{"formula": "MgNaAgSnS4", "sg": "I-4", "xc": "PBEsol", "average volume per atom [Å^3/atom]": 24.4}
{"formula": "W2IrNi", "sg": "Pmm2", "case": "[100] axis strained uniaxially by -1.5%", "xc": "PBEsol", "remark": "without LO-TO splitting", "maximum zone-center phonon frequency (no LO-TO splitting) [1/cm]": 230}
{"formula": "MgCd2WO6", "sg": "R3", "case": "+4.5% shear, axes [0001] and [11-20]", "xc": "PBEsol", "strain-induced change in total energy [meV per atom]": 4.803, "shear stress τ [GPa]": 2.948}
{"formula": "CoNiCuSn2", "sg": "P3m1", "case": "biaxially strained by -1% in the (11-20) plane", "xc": "vdW-DF-cx", "theoretical VBM–CBM gap [eV]": 0.00}
{"formula": "Y3CoZn2", "sg": "P4/mmm", "xc": "HSE06", "formation enthalpy [eV atom⁻¹]": -0.40}
{"formula": "Nb3Co2Al3", "sg": "P-62m", "case": "same cell size and shape as Nb3Co2In3", "xc": "PBEsol+DMFT", "theoretical VBM–CBM gap [eV]": 0.00}
{"formula": "Zr4GeSi", "sg": "I422", "case": "biaxially strained by -4.5% in the (100) plane", "xc": "r²SCAN+rVV10", "electronic density of states near the Fermi level (within about 0.2 eV) [states/eV per atom]": 0.412, "strain-induced change in total energy [meV per atom]": 75.15, "mean in-plane stress σ_∥ (positive = tensile) [GPa]": -14.43}
{"formula": "Co2FeAl", "sg": "P4/mmm", "lab value": "CoFe0.5Al0.5 (Pm-3m): ordered moment 2.68 μB (film, 10 nm, for Fe, 300 K, XMCD sum rules)", "xc": "r2SCAN", "electronic density of states near the Fermi level (within about 0.2 eV) [states/eV per atom]": 0.237, "mean magnitude of the group velocity on the Fermi surface [10⁵ m/s]": 5.620, "spin polarisation near the Fermi level [%]": 56.80, "largest atomic spin magnetic moment [μB]": 2.982}
{"formula": "dhcp palladium", "lab value": "Pd (phase not stated): Debye temperature 275 K (calorimetric, from heat capacity near T = half theta)", "xc": "PET-OMAD-S (machine-learned potential)", "elastic Debye temperature θ_D [K]": 224.7}
{"formula": "YLaPdCu", "sg": "F-43m", "xc": "HISS", "remark": "without LO-TO splitting", "maximum zone-center phonon frequency (no LO-TO splitting) [1/cm]": 138}
{"formula": "RbHgBiBr3Cl3", "sg": "P1", "xc": "r²SCAN0", "theoretical VBM–CBM gap [eV]": 4.68}
{"formula": "In2SnS", "sg": "I-42d", "xc": "HSE06", "formation enthalpy [eV atom⁻¹]": -0.24}
{"formula": "KY2F7", "sg": "Cmmm", "xc": "SevenNet-0+D3(BJ) (machine-learned potential)", "average volume per atom [Å^3/atom]": 17.4}
{"formula": "K2RbBiF6", "sg": "R3", "case": "biaxially strained by +3% in the (11-20) plane", "xc": "r²SCAN+D3(BJ)-ATM", "theoretical VBM–CBM gap [eV]": 5.34}
{"formula": "MgCd5Se6", "sg": "C222", "xc": "AK13", "theoretical direct gap E_g,dir [eV]": 2.442}
{"formula": "SC16 GaAs", "sg": "Pa-3", "case": "+3% uniaxial strain along [001]", "xc": "HSE06", "strain-induced change in total energy [meV per atom]": 6.814, "axial stress under uniaxial loading (tensile positive) [GPa]": 3.465}